{"compound": "NiCo3", "space_group": "#194", "system": "at 8 GPa", "method": "mBEEF", "magnetic moment per atom [Bohr magnetons per atom]": 1.46}
{"compound": "Co2BaGe", "space_group": "#194", "method": "DFT-PBEsol", "magnetic moment per atom [Bohr magnetons per atom]": 0.57}
{"compound": "OsNiBa2O6", "space_group": "#225", "method": "DFT-HSE06", "magnetic moment per atom [Bohr magnetons per atom]": 0.40, "expt.": "OsNiBa2O6 (P-3m1): saturation moment per atom 0.071 μB (powder, 5 K, SQUID isothermal magnetization)"}
{"compound": "Ni4Co", "space_group": "#87", "method": "DFT (LDA)", "magnetic moment per atom [Bohr magnetons per atom]": 0.79}
{"compound": "Pt2FeTa", "space_group": "#139", "system": "spins up-up-down", "method": "DFT-PBEsol", "magnetic moment per atom [Bohr magnetons per atom]": 0.17}
{"compound": "Co4Pt4Ge", "space_group": "#139", "method": "DFT-r2SCAN", "magnetic moment per atom [Bohr magnetons per atom]": 0.92}
{"compound": "Co5Al4Si", "space_group": "P4/mmm", "method": "PBEsol+SOC", "magnetic moment per atom [Bohr magnetons per atom]": 0.12}
{"compound": "FeLuNO", "space_group": "#123", "system": "spins parallel", "method": "DFT-PBEsol", "magnetic moment per atom [Bohr magnetons per atom]": 0.96}
{"compound": "Co3Ge2S2", "space_group": "#166", "method": "AM05", "magnetic moment per atom [Bohr magnetons per atom]": 0.02}
{"compound": "Fe2Sb3", "space_group": "#167", "system": "-1.5% biaxial strain in the (0001) plane", "method": "DFT-PBEsol", "magnetic moment per atom [Bohr magnetons per atom]": 0.18}
{"compound": "Co2RhSc3", "space_group": "#139", "system": "I4/mmm order with 56% unlike pairs", "method": "DFT-r2SCAN", "magnetic moment per atom [Bohr magnetons per atom]": 0.12}
{"compound": "CoLaBa2O6", "space_group": "#225", "system": "+2% biaxial strain in the (001) plane, other dimensions held", "method": "DFT-PBEsol", "magnetic moment per atom [Bohr magnetons per atom]": 0.20}
{"compound": "Co8Fe4AlSi3", "space_group": "Pm-3m", "system": "+1.5% biaxial strain in the (001) plane", "method": "DFT-PBEsol", "magnetic moment per atom [Bohr magnetons per atom]": 1.31}
{"compound": "Fe2SrBa3O9", "space_group": "#164", "method": "DFT-PBEsol", "magnetic moment per atom [Bohr magnetons per atom]": 0.00}
{"compound": "Ga8RuU2", "space_group": "#123", "system": "+1.6% uniaxial strain along [001]", "method": "DFT (LDA)", "remark": "not the ground state; doubtful", "magnetic moment per atom [Bohr magnetons per atom]": 0.22}
{"compound": "RbIn2TiCl6", "space_group": "R3", "system": "+0.75% biaxial strain in the (0001) plane", "method": "MS-B86bl", "magnetic moment per atom [Bohr magnetons per atom]": 0.10}
{"compound": "CrPt6Pb", "space_group": "P4/mmm", "method": "DFT-PBEsol", "magnetic moment per atom [Bohr magnetons per atom]": 0.35}
{"compound": "Ti2Si2O7", "space_group": "#12", "system": "+2.25% uniaxial strain along [010], other dimensions held", "method": "DFT-HSE06", "magnetic moment per atom [Bohr magnetons per atom]": 0.18}
{"compound": "MnAg2SeO6", "space_group": "#146", "method": "DFT-PBEsol", "magnetic moment per atom [Bohr magnetons per atom]": 0.30}
{"compound": "FePdAs", "space_group": "P4/nmm", "method": "r2SCAN-L", "magnetic moment per atom [Bohr magnetons per atom]": 0.36}
{"compound": "FeCl2F6", "space_group": "#148", "system": "at 1.5 GPa", "method": "SCAN+rVV10", "magnetic moment per atom [Bohr magnetons per atom]": 0.22}
{"compound": "UCoP2", "space_group": "P4/nmm", "system": "+3% uniaxial strain along [001], other dimensions held", "method": "DFT-HSE06", "magnetic moment per atom [Bohr magnetons per atom]": 0.75}
{"compound": "Mn2NdBaO5", "space_group": "#123", "method": "DFT-PBEsol", "magnetic moment per atom [Bohr magnetons per atom]": 1.19}
{"compound": "Re2Ba6N6O", "space_group": "#148", "system": "+1.6% biaxial strain in the (0001) plane", "method": "DFT-PBEsol", "remark": "doubtful", "magnetic moment per atom [Bohr magnetons per atom]": 0.06}